Computed values

Tl3Na6SbAs2O12 (I222) by M05-2X => calculated energy band gap 6.56 eV
beta-TaNO (P21/c) by hybrid DFT (HSE06) => volume per atom 10.6 Å³ per atom; vs lab value: volume = 10.76 Å³/atom (diffraction)
Be2ZnS2Se (Cmc21) by MACE-MPA-0 (machine-learned potential) => B0 80 GPa
HfZr2Pt4As4 (Pm) by SevenNet-l3i5 (machine-learned potential) => B0 115 GPa
Pd15AgSn4 (P4/mmm) by PBEsol+DMFT => largest long-lived d-shell local moment in the paramagnetic state 0.046 Bohr magnetons, largest unscreened (instantaneous) d-shell local moment 0.673 Bohr magnetons, ratio of the quasiparticle effective mass to the band mass 1.042
AlB3NP3 (Pm) by MACE-MPA-0 (machine-learned potential) => heat of formation -0.24 eV atom⁻¹
Rb2SrCdSb2 (P-4m2) by hybrid DFT (HSE06) => volume per atom 39.4 Å³ per atom
InAl2P2As (P3m1) by PET-MAD-S 1.6 (machine-learned potential) => C44 30.68 GPa, Poisson's ratio νH in the Hill approximation 0.278, theoretical Vickers hardness (Hv, empirical model) 5.607 GPa, vL (polycrystal) 5.732 km/s, aggregate shear-wave velocity VS 3.177 km/s, Debye temperature from elastic constants 370.5 K
In2BNP2 (Cm) by hybrid DFT (HSE06) => calculated energy band gap 0.51 eV
iron distannide (Fmmm) by BEEF-vdW => magnetic moment per atom 0.00 μB/atom
HfMnRhGe (F-43m) by BLYP (remark: doubtful: differences from other cells or methods may come from unequal k-meshes, smearings or other settings) => Hill shear modulus 53.85 GPa, modulus of elasticity (Hill average) 145.6 GPa, C11 253.7 GPa, C12 119.4 GPa, C44 46.45 GPa
MgHg4S5 (P3m1), P3m1 order with 20% unlike pairs by r2SCAN+D4 (remark: doubtful: it includes the strain energy of another functional's geometry) => heat of formation -0.52 eV atom⁻¹